Al5PAs4 in I-4m2
functional: GGA-PBEsol
ΔEf: -0.46 eV/atom

Li₂AgSn in F4̄3m, cubic
functional: HSE
remark: without LO-TO splitting
highest Γ-point phonon frequency: 334 cm-1

K₃O₄Br in I4/mmm, tetragonal
functional: r²SCAN
remark: without LO-TO splitting
highest Γ-point phonon frequency: 1220 cm-1

Cu₂SiO₃ in Imm2, orthorhombic
functional: GGA-PBEsol
remark: without LO-TO splitting
highest Γ-point phonon frequency: 944 cm-1

TaIn₃ in I4/mmm, tetragonal
functional: GGA-PBEsol
volume: 20.3 Å3/atom

LiHg₂AlSe₄ in I4̄, tetragonal, (110) biaxial strain, ε = +1%
functional: r²SCAN
volume: 26.3 Å3/atom

BaMgPH in P6₃mc, hexagonal, (0001) biaxial strain, ε = -3%
functional: PBEsol+D3(BJ)+SOC
remark: without LO-TO splitting
highest Γ-point phonon frequency: 1195 cm-1

Zr₂ReRh in P4/mmm, tetragonal
functional: LDA
density of states N(E) averaged over approximately EF ± 0.2 eV: 0.303 states/eV per atom

TiIr₂Ga in Fm3̄m, cubic
functional: r²SCAN
lowest ω_opt(Γ) (< 0 if imaginary): -51.53 cm-1

HfPbO₄ in Pmmm, orthorhombic, at the lattice parameters of HfSnO₄
functional: r²SCAN
theoretical band gap Eg: 1.47 eV

Cs₂SrSe₂O₈ in R3̄m, rhombohedral
functional: MACE-MPA-0 (machine-learned potential)
ΔEf: -1.67 eV/atom

Zn₂Pb₂SnS₅ in R3m, rhombohedral
functional: TASK
remark: doubtful
electron band mass: 0.24 m_0

Sr₂ZnSi₃ in Cm, monoclinic
functional: LDA
density of states N(E) averaged over approximately EF ± 0.2 eV: 0.260 states/eV per atom

BaSrFe₂C₆ in Fm3̄m, cubic
functional: GGA-PBEsol
net magnetization: 0.46 Bohr magnetons per atom

SrAu₂GeSn in Imm2, orthorhombic
functional: r2SCAN+rVV10
density of states N(E) averaged over approximately EF ± 0.2 eV: 0.268 states/eV per atom

Cd₃Sb₂S₄Te₂ in R3̄m, rhombohedral
functional: HISS+SOC
theoretical Eg^dir: 1.432 eV

Hg3SSe2 in P3m1, -0.8% uniaxial strain along [11-20]
functional: PET-MAD-S 1.6 (machine-learned potential)
remark: without LO-TO splitting
highest Γ-point phonon frequency: 261 cm-1

Ti₄CN₃ in Cmmm, orthorhombic
functional: vdW-DF3-opt1
density of states N(E) averaged over approximately EF ± 0.2 eV: 0.370 states/eV per atom

Zn₂SnGeP₄ in I4̄, tetragonal, shear strain of +2.4% between the [100] and [001] directions
functional: GGA-PBEsol
energy relative to the unstrained structure: 2.215 meV per atom
shear stress σs: 1.410 GPa

alpha-zirconium monosilicide in Pnma, orthorhombic
functional: r²SCAN
volume: 17.7 Å3/atom
lab value: volume = 17.41 Å³/atom (diffraction)

MnCu4In in F-43m
functional: GGA-PBEsol
density of states N(E) averaged over approximately EF ± 0.2 eV: 0.308 states/eV per atom
spin polarization near EF: 42.54 %
max. atomic spin moment ms: 3.950 μB
lab value: MnCu4In (P63mc): ordered moment = 4.5 μB (for Mn, at 22 K, by neutron diffraction)

SrGe₂BrCl₅ in Cm, monoclinic
functional: rVV10
remark: doubtful: the cells may differ in a second way, such as a distortion that only some of them made, so their differences needn't come from the stated change
ΔEf: -1.54 eV/atom

HfZrMoNi in P4mm
functional: r²SCAN
lowest ω_opt(Γ) (< 0 if imaginary): 78.39 cm-1

K₂Li₂PbO₄ in C2/m, monoclinic
functional: GGA-PBEsol
volume: 13.4 Å3/atom

Ba₂MgAu in Amm2, orthorhombic
functional: r²SCAN
ΔEf: -0.39 eV/atom

Pt₂Cu₅Ni in I4/mmm, tetragonal
functional: GGA-PBEsol
longitudinal wave velocity of the polycrystalline aggregate: 4.795 km/s
vt (polycrystal): 2.315 km/s
Debye temperature from elastic constants: 336.5 K

strontium hafnium selenide (SrHfSe₃) in P1̄, triclinic
functional: HSE
calculated density: 5.832 g/cc
mean nearest-neighbor separation: 2.754 Å
unit cell dimension a: 6.536 Å
b: 7.076 Å
unit-cell parameter c: 7.184 Å
mean distance d_avg of the 9 nearest atoms from the Sr site: 3.487 Å

Ba₂N₂Cl in C2/c, monoclinic
functional: HSE
density of states N(E) averaged over approximately EF ± 0.2 eV: 0.150 states/eV per atom

Ba2GaNbO6 in Fm-3m
functional: MS1
ΔEf: -2.80 eV/atom

Fe₄Al₃Ge in P4/mmm, tetragonal
functional: GGA-PBEsol
net magnetization: 0.20 Bohr magnetons per atom

GeSi₃ in Cmcm, orthorhombic
functional: r²SCAN
unit cell dimension a: 7.765 Å
b: 10.97 Å
unit-cell parameter c: 3.886 Å
calculated density: 3.149 g/cc
mean nearest-neighbor separation: 2.361 Å
minimum distance from Si to its nearest neighbors: 2.350 Å

orthorhombic SiSe2 in Ibam
functional: PET-MAD-S 1.6+D3(BJ) (machine-learned potential)
volume: 28.1 Å3/atom
lab value: volume = 28.28 Å³/atom (diffraction)